With DFT-PBEsol, we obtain for SrBiFeNbO6 (space group R3, rhombohedral) ((0001) biaxial strain, ε = -0.75%) a largest spin moment on one atom of 3.480 μB, an energy relative to the unstrained cell of 0.997 meV/atom and a mean in-plane stress, positive in tension of -1.713 GPa.
With LDA+U, we obtain for FeOI (space group P2/c, monoclinic) a largest spin moment on one atom of 3.901 μB.
With DFT-HSE06, we obtain for NaTiSe2 (space group C2/c, monoclinic) a largest spin moment on one atom of 0.924 μB.
Calculations on U4Te3O4 (space group I4/mmm, tetragonal) with PBEsol+SOC yield a largest spin moment on one atom of 2.072 μB and a largest orbital moment on one atom, in size of 1.744 μB.
Calculations on In2MnZnF6 (space group Fm-3m) (-2% uniaxial strain along [110]) with HSEsol yield a largest spin moment on one atom of 4.431 μB.
As measured, unstrained Ba2LaRuO6 (P-1) has an ordered moment of 1.96 μB (powder, for Ru, neutron diffraction). With mBJ, we obtain for Ba2LaRuO6 (space group R-3, rhombohedral) (ε_[1-100] = +1.6%, uniaxial) a largest spin moment on one atom of 2.116 μB.
As measured, FePO4 (Pnma) has an ordered moment of 4.15 μB (for Fe, at 2 K, by neutron diffraction, on a powder). With PBEsol+SOC, we obtain for FePO4 (space group I41/a) (at 6 GPa) a largest spin moment on one atom of 4.028 μB and a largest orbital moment on one atom, in size of 0.022 μB.
Calculations on Hf3VRh4 (space group I4/mmm, tetragonal) (in the unit cell of Nb3VRh4) with HISS (remark: doubtful) yield a largest spin moment on one atom of 2.506 μB.
Calculations on MnSbS2Br (space group C2/m, monoclinic) ((001) in-plane biaxial strain of -3%, no out-of-plane cell relaxation) with DFT (LDA) yield a largest spin moment on one atom of 4.602 μB, an energy relative to the unstrained cell of 17.74 meV/atom and a mean in-plane stress, positive in tension of -4.766 GPa.
Calculations on BaRuF6 (space group R-3m) with SOGGA yield a largest spin moment on one atom of 1.516 μB.
With PBEsol+U+SOC, we obtain for C10H24Cu2N4O8 (space group P-1, triclinic) (pressurized to 2 GPa) (remark: not the ground state) a largest spin moment on one atom of 0.667 μB and a largest orbital moment on one atom, in size of 0.075 μB.
With DFT-PBEsol, we obtain for ZnMn2CrO6 (space group R3, rhombohedral) ((0001) biaxial strain, ε = -0.75%) a largest spin moment on one atom of 3.116 μB, an energy relative to the unstrained cell of 1.147 meV/atom and a mean in-plane stress, positive in tension of -2.327 GPa.